First-principles data

InNiO3 (space group Pnma) was studied in r²SCAN, where its site magnetic moment (max.) equals 0.95 Bohr magnetons, its J_s equals 0.23 T, its absolute value of the spin polarization at E_F equals 100 % and its lowest energy among non-FM spin configurations, referenced to FM equals 35 meV per magnetic atom. Within r²SCAN, Ni7Sc2 (space group R-3m) (remark: the magnetic order is undecided) is found to have a site magnetic moment (max.) of 0.48 Bohr magnetons, a J_s of 0.18 T, an absolute value of the spin polarization at E_F of 36 % and a lowest energy among non-FM spin configurations, referenced to FM of 3 meV per magnetic atom. Within r²SCAN, Mg6AlO8 (space group Fm-3m) (remark: the magnetic order is undecided) is found to have a site magnetic moment (max.) of 0.13 Bohr magnetons, a J_s of 0.08 T, an absolute value of the spin polarization at E_F of 74 % and a lowest energy among non-FM spin configurations, referenced to FM of 2 meV per magnetic atom. Mg2NiO3 (space group P4/mmm) was studied in HSE06, where its site magnetic moment (max.) equals 1.70 Bohr magnetons, its J_s equals 0.00 T and its lowest energy among non-FM spin configurations, referenced to FM equals -83 meV per magnetic atom. Ba2BiCuO18Sr3Ti5 (space group P3) was studied in r²SCAN (remark: the magnetic order is undecided), where its site magnetic moment (max.) equals 1.02 Bohr magnetons, its J_s equals 0.06 T and its lowest energy among non-FM spin configurations, referenced to FM equals 0.0 meV per magnetic atom. Within r2SCAN0, F42PbPd7Zn6 (space group R-3) (remark: the magnetic order is undecided) is found to have a site magnetic moment (max.) of 1.48 Bohr magnetons and a J_s of 0.03 T. Co3Sc2Si (space group P63/mmc) was studied in r²SCAN, where its site magnetic moment (max.) equals 1.45 Bohr magnetons, its J_s equals 0.00 T, its absolute value of the spin polarization at E_F equals 0.00 % and its lowest energy among non-FM spin configurations, referenced to FM equals -6 meV per magnetic atom. Within r2SCAN+U, In3Mn3O12SbTi (space group P1) (remark: the magnetic order is undecided) is found to have a site magnetic moment (max.) of 4.15 Bohr magnetons, a J_s of 0.00 T and a lowest energy among non-FM spin configurations, referenced to FM of -12 meV per magnetic atom. Within r2SCAN+U, Mn4Sb2O9 (space group Pbcn) is found to have a site magnetic moment (max.) of 4.16 Bohr magnetons, a J_s of 0.00 T and a lowest energy among non-FM spin configurations, referenced to FM of -44 meV per magnetic atom. Within r²SCAN, B3BaFFe3Gd (space group P4/nmm) (remark: the magnetic order is undecided) is found to have a site magnetic moment (max.) of 7.08 Bohr magnetons, a J_s of 0.41 T, an absolute value of the spin polarization at E_F of 54 % and a lowest energy among non-FM spin configurations, referenced to FM of -8 meV per magnetic atom. NiNbO4 (space group P-1) was studied in r²SCAN, where its site magnetic moment (max.) equals 0.85 Bohr magnetons, its J_s equals 0.00 T and its lowest energy among non-FM spin configurations, referenced to FM equals -7 meV per magnetic atom. BeCo2Si (space group Fm-3m) was studied in r²SCAN, where its site magnetic moment (max.) equals 0.39 Bohr magnetons, its J_s equals 0.00 T, its absolute value of the spin polarization at E_F equals 0.00 % and its lowest energy among non-FM spin configurations, referenced to FM equals -10 meV per magnetic atom. Ba3Ir6O19Rb (space group P21) was studied in r²SCAN, where its site magnetic moment (max.) equals 0.41 Bohr magnetons, its J_s equals 0.00 T, its absolute value of the spin polarization at E_F equals 0.00 % and its lowest energy among non-FM spin configurations, referenced to FM equals -9 meV per magnetic atom. Within r²SCAN, Mn2Pt5W (space group Cmmm) is found to have a site magnetic moment (max.) of 3.81 Bohr magnetons, a J_s of 0.67 T, an absolute value of the spin polarization at E_F of 25 % and a lowest energy among non-FM spin configurations, referenced to FM of 59 meV per magnetic atom. B4FeRe (space group Pmma) was studied in PBEsol, where its site magnetic moment (max.) equals 0.38 Bohr magnetons, its J_s equals 0.00 T, its absolute value of the spin polarization at E_F equals 0.00 % and its lowest energy among non-FM spin configurations, referenced to FM equals -7 meV per magnetic atom. iron(III) arsenate (space group P3121) was studied in r2SCAN+rVV10, where its site magnetic moment (max.) equals 3.73 Bohr magnetons, its J_s equals 0.00 T and its lowest energy among non-FM spin configurations, referenced to FM equals -20 meV per magnetic atom. Measurements on FeAsO4 (P21/c) find an ordered moment of 4.01 μB (for Fe, 4.2 K, time-of-flight neutron powder diffraction). Within r2SCAN+rVV10, ReS35W18 (space group P3m1) is found to have a site magnetic moment (max.) of 2.20 Bohr magnetons, a J_s of 0.00 T and a lowest energy among non-FM spin configurations, referenced to FM of -1 meV per magnetic atom. CrMoO4 (space group P-421m) was studied in r2SCAN+U, where its site magnetic moment (max.) equals 2.44 Bohr magnetons, its J_s equals 0.73 T and its lowest energy among non-FM spin configurations, referenced to FM equals 12 meV per magnetic atom. Within r²SCAN, LaY5NiCuGe4 (space group P2/c) (remark: the magnetic order is undecided) is found to have a site magnetic moment (max.) of 0.11 Bohr magnetons, a J_s of 0.04 T and an absolute value of the spin polarization at E_F of 22 %. Within r²SCAN, CsSc6Se8 (space group P2/m) (remark: the magnetic order is undecided) is found to have a site magnetic moment (max.) of 0.12 Bohr magnetons, a J_s of 0.01 T and an absolute value of the spin polarization at E_F of 45 %. La16MnIr15O48 (space group P-1) was studied in r²SCAN (remark: the magnetic order is undecided), where its site magnetic moment (max.) equals 3.35 Bohr magnetons, its J_s equals 0.05 T and its lowest energy among non-FM spin configurations, referenced to FM equals 0.0 meV per magnetic atom. ordered Sc2In0.5Ga0.5 (space group P-6m2) was studied in r²SCAN (remark: the magnetic order is undecided), where its site magnetic moment (max.) equals 0.40 Bohr magnetons, its J_s equals 0.17 T, its absolute value of the spin polarization at E_F equals 80 % and its lowest energy among non-FM spin configurations, referenced to FM equals 2 meV per magnetic atom. Cu4NiZr3 (space group P4/mmm) was studied in r²SCAN, where its site magnetic moment (max.) equals 0.61 Bohr magnetons, its J_s equals 0.12 T, its absolute value of the spin polarization at E_F equals 3 % and its lowest energy among non-FM spin configurations, referenced to FM equals 4 meV per magnetic atom. INiSiSm2 (space group P-6m2) was studied in r²SCAN (remark: 4f moments left out; the magnetic order is undecided), where its site magnetic moment (max.) equals 0.13 Bohr magnetons, its J_s equals 0.08 T and its absolute value of the spin polarization at E_F equals 44 %.